First-principles data

Q: What does DFT (r2SCAN) give for Cu8Al in I4/mmm?
A: The unit cell dimension a is 7.624 angstrom, the lattice constant c is 3.631 angstrom, the D$_{calc}$ is 8.425 g/cm^3 and the mean nearest-neighbor separation is 2.531 angstrom.

Q: What does DFT-PBEsol give for trigonal Pu$_{2}$O$_{2}$S in P-3m1, no. 164 (+0.8% uniaxial strain along [0001])?
A: The unit cell dimension a is 3.803 angstrom, the lattice constant c is 6.594 angstrom, the D$_{calc}$ is 11.10 g/cm^3, the mean nearest-neighbor separation is 2.399 angstrom, the minimum first-shell coordination distance d$_{min}$ of S is 2.846 angstrom and the longest S–X distance (X = first-shell neighbor) is 2.846 angstrom.
Experiment gives unstrained Pu2O2S (Ce2O2S type, P-3m1) a = 3.93, c = 6.77 Å. Experiment gives unstrained Pu2O2S (P-3m1) a density of 9.95 g/cm³ (X-ray).

Q: What does hybrid DFT (HSE06) give for GaAl2BN4 in P2/m?
A: The unit cell dimension a is 5.154 angstrom, the unit-cell parameter b is 2.692 angstrom, the lattice constant c is 5.178 angstrom, the D$_{calc}$ is 4.872 g/cm^3, the mean nearest-neighbor separation is 1.868 angstrom and the lattice parameter β (conventional cell) is 115.3 °.

Task: estimate the r2SCAN+rVV10 result for monoclinic SnIrTe$_{4}$ in P2/m, no. 10.
Answer: unit cell dimension a 5.538 angstrom, unit-cell parameter b 4.076 angstrom, lattice constant c 7.256 angstrom, D$_{calc}$ 8.332 g/cm^3, mean nearest-neighbor separation 2.713 angstrom and lattice parameter β (conventional cell) 91.85 °

Q: What does HSE06+D3 give for monoclinic C$_{6}$F$_{2}$N$_{4}$S$_{2}$ in P2$_{1}$/c, no. 14 (at 6 GPa)?
A: The unit cell dimension a is 3.370 angstrom, the unit-cell parameter b is 7.258 angstrom, the lattice constant c is 13.33 angstrom, the D$_{calc}$ is 2.404 g/cm^3, the mean nearest-neighbor separation is 1.370 angstrom and the average distance from the F site to its first coordination shell is 1.325 angstrom.

Q: What does DFT-PBEsol give for cubic Ge$_{2}$SiN$_{4}$ in Fd-3m, no. 227?
A: The unit cell dimension a is 8.073 angstrom, the D$_{calc}$ is 5.792 g/cm^3, the mean nearest-neighbor separation is 1.853 angstrom, the minimum first-shell coordination distance d$_{min}$ of N is 1.799 angstrom and the longest N–X distance (X = first-shell neighbor) is 1.989 angstrom.

Task: estimate the DFT (r2SCAN) result for tetragonal CuAg$_{4}$Ba$_{2}$Ge$_{3}$ in P-4m2, no. 115 (+1% biaxial strain in the (001) plane).
Answer: unit cell dimension a 4.669 angstrom, lattice constant c 10.50 angstrom, D$_{calc}$ 7.164 g/cm^3, mean nearest-neighbor separation 2.825 angstrom, minimum first-shell coordination distance d$_{min}$ of Ge 2.634 angstrom and longest Ge–X distance (X = first-shell neighbor) 2.699 angstrom

Task: estimate the DFT (r2SCAN) result for orthorhombic ZnTa$_{3}$N in Cmcm, no. 63 (at 4 GPa).
Answer: unit cell dimension a 3.153 angstrom, unit-cell parameter b 10.69 angstrom, lattice constant c 8.265 angstrom, D$_{calc}$ 14.84 g/cm^3, mean nearest-neighbor separation 2.248 angstrom and minimum first-shell coordination distance d$_{min}$ of Zn 2.609 angstrom

Task: estimate the DFT (r2SCAN) result for tetragonal RhIr$_{3}$ in I4/mmm, no. 139.
Answer: unit cell dimension a 3.839 angstrom, lattice constant c 7.682 angstrom, D$_{calc}$ 19.94 g/cm^3 and mean nearest-neighbor separation 2.714 angstrom

Q: What does hybrid DFT (HSE06) give for tetragonal WTa$_{2}$HfO$_{10}$ in P4, no. 75 (at 10 GPa)?
A: The unit cell dimension a is 6.651 angstrom, the lattice constant c is 3.891 angstrom, the D$_{calc}$ is 8.529 g/cm^3, the mean nearest-neighbor separation is 1.832 angstrom and the average nearest-neighbor distance at the 4-coordinate Ta site is 1.845 angstrom.

Q: What does DFT (r2SCAN) give for orthorhombic AlCu$_{5}$Ni$_{6}$ in Immm, no. 71 (+2% uniaxial strain along [010])?
A: The unit cell dimension a is 3.561 angstrom, the unit-cell parameter b is 7.003 angstrom, the lattice constant c is 10.63 angstrom, the D$_{calc}$ is 8.731 g/cm^3, the mean nearest-neighbor separation is 2.480 angstrom and the minimum first-shell coordination distance d$_{min}$ of Ni is 2.472 angstrom.

Q: What does DFT (r2SCAN) give for Ta7Rh6 in R-3m?
A: The unit cell dimension a is 5.211 angstrom, the lattice constant c is 26.68 angstrom, the D$_{calc}$ is 14.96 g/cm^3 and the mean nearest-neighbor separation is 2.639 angstrom.

Q: What does DFT (r2SCAN) give for rhombohedral SnAg$_{6}$ in R-3m, no. 166?
A: The unit cell dimension a is 4.675 angstrom, the lattice constant c is 20.25 angstrom, the D$_{calc}$ is 9.957 g/cm^3 and the mean nearest-neighbor separation is 2.831 angstrom.

Q: What does HSE06+D3 give for COSe in R3m?
A: The unit cell dimension a is 6.646 angstrom, the lattice constant c is 6.036 angstrom, the D$_{calc}$ is 2.308 g/cm^3, the mean nearest-neighbor separation is 1.340 angstrom, the minimum first-shell coordination distance d$_{min}$ of C is 1.159 angstrom and the longest C–X distance (X = first-shell neighbor) is 1.159 angstrom.

Task: estimate the hybrid DFT (HSE06) result for rhombohedral AlLaS$_{3}$ in R-3c, no. 167.
Answer: unit cell dimension a 6.745 angstrom, lattice constant c 15.45 angstrom, D$_{calc}$ 4.290 g/cm^3 and mean nearest-neighbor separation 2.483 angstrom

Task: estimate the DFT-PBEsol result for cubic CoRhMnGe in F-43m, no. 216 (-2% uniaxial strain along [111]).
Answer: unit cell dimension a 5.832 angstrom, D$_{calc}$ 9.695 g/cm^3, mean nearest-neighbor separation 2.473 angstrom, minimum first-shell coordination distance d$_{min}$ of Ge 2.462 angstrom, longest Ge–X distance (X = first-shell neighbor) 2.546 angstrom and average transverse strain 0.574 %
In experiments on CoRhMnGe (LiMgPdSn-type (Y-type) cubic Heusler, F-43m), a = 5.89 Å (300 K, powder XRD).